ordered Mg₀.₂Zn₀.₈O (P3m1, trigonal) by r2SCAN+rVV10 → mean atomic volume 11.7 Å³ per atom
quadruple perovskite Cu₃Mn₄O₁₂Sm by DFT (r2SCAN) → mean atomic volume 9.6 Å³ per atom
Ca-Au-Cd compound Ca₃Au₂Cd₃ (P6̄2m, hexagonal) by DFT (r2SCAN) → mean atomic volume 25.2 Å³ per atom
KCu2NbS4 (Ama2) by DFT (r2SCAN) → mean atomic volume 23.7 Å³ per atom
copper manganese telluride (Cu₂MnTe₂) (F4̄3m, cubic) by DFT (r2SCAN) → mean atomic volume 21.8 Å³ per atom
raspite (lead tungstate) (P2₁/c, monoclinic) by r2SCAN+rVV10 → mean atomic volume 14.8 Å³ per atom; vs experiment: volume 14.89 Å³/atom (diffraction)
Fe-Zn compound FeZn₂ (Cmcm, orthorhombic) by DFT (r2SCAN) → mean atomic volume 13.1 Å³ per atom
holmium rhodium antimonide (Ho₆RhSb₂) (P6̄2m, hexagonal) by r2SCAN+rVV10 → mean atomic volume 26.1 Å³ per atom
mercury beryllium telluride (Hg₂BeTe₃) (Imm2, orthorhombic) by r2SCAN+rVV10 → mean atomic volume 30.0 Å³ per atom
strontium gallium oxide (Sr₃Ga₄O₉) (P1̄, triclinic) by hybrid DFT (HSE06) → mean atomic volume 15.2 Å³ per atom
hafnium nickel carbide (Hf₃NiC) (Cmcm, orthorhombic) by DFT (r2SCAN) → mean atomic volume 16.0 Å³ per atom
Mg2Al2Se4S (P-3m1) by r2SCAN+rVV10 → mean atomic volume 22.5 Å³ per atom
Ti-W-In compound Ti₄₇WIn₁₆ (Cm, monoclinic) by DFT (r2SCAN) → mean atomic volume 18.3 Å³ per atom
yttrium gallium nitride (Y₃GaN₂) (P6₃/mmc, hexagonal) by r2SCAN+rVV10 → mean atomic volume 17.9 Å³ per atom
yttrium scandium vanadium oxide (YScV₂O₈) (I4̄m2, tetragonal) by DFT (r2SCAN) → mean atomic volume 12.5 Å³ per atom
SrCaSn (Pnma), no spin by DFT (r2SCAN) → mean atomic volume 34.2 Å³ per atom; vs experiment: SrCaSn (Pnma): volume 35.12 Å³/atom (diffraction)
lithium nickel sulfide (LiNi₂S₂) (P3̄m1, trigonal) by DFT (r2SCAN) → mean atomic volume 14.2 Å³ per atom
Ag2HgGeTe3S (P1) by r2SCAN+rVV10 → mean atomic volume 28.7 Å³ per atom
calcium lanthanum telluride (CaLa₃Te₄) (Cmmm, orthorhombic) by r2SCAN+rVV10 → mean atomic volume 33.2 Å³ per atom
palladium aluminum germanide (Pd₅AlGe) (P4/mmm, tetragonal) by DFT (r2SCAN) → mean atomic volume 15.3 Å³ per atom
Li2Ti4O7(OH) (Pc) by DFT (r2SCAN) → mean atomic volume 10.2 Å³ per atom
γ-stannous fluoride by HSE06+D3 → mean atomic volume 18.0 Å³ per atom; vs experiment: SnF2 (P212121): volume 18.11 Å³/atom (diffraction)
Nb-Pd-Sn compound Nb₂PdSn (Immm, orthorhombic) by r2SCAN+rVV10 → mean atomic volume 17.5 Å³ per atom
yttrium aluminum silicide (Y₁₆AlSi₃₁) (Fmm2, orthorhombic) by DFT (r2SCAN) → mean atomic volume 19.2 Å³ per atom
potassium calcium iron phosphide (KCaFe₄P₄) (P4/mmm, tetragonal) by DFT (PBEsol) → mean atomic volume 15.6 Å³ per atom
barium lutetium oxide (Ba₃Lu₂O₇) (I4/mmm, tetragonal) by DFT (r2SCAN) → mean atomic volume 16.7 Å³ per atom
ordered InSe₀.₅S₀.₅ (P3m1, trigonal) by rev-vdW-DF2 → mean atomic volume 32.7 Å³ per atom
Ge₂MnSe₄ (Cc, monoclinic) by DFT (r2SCAN) → mean atomic volume 27.0 Å³ per atom
titanium osmium phosphide (TiOsP) (P6̄2m, hexagonal) by DFT (r2SCAN) → mean atomic volume 13.8 Å³ per atom
titanium trisulfide (TiS₃) (P2₁/m, monoclinic) by HSE06+D3 → mean atomic volume 17.3 Å³ per atom; vs experiment: volume 18.12 Å³/atom (293 K, diffraction)
copper titanium oxide (Cu₃TiO₆) (C2/m, monoclinic) by DFT (r2SCAN) → mean atomic volume 10.2 Å³ per atom
ordered GaAs₀.₂₅P₀.₇₅ (P4̄3m, cubic) by DFT (r2SCAN) → mean atomic volume 20.9 Å³ per atom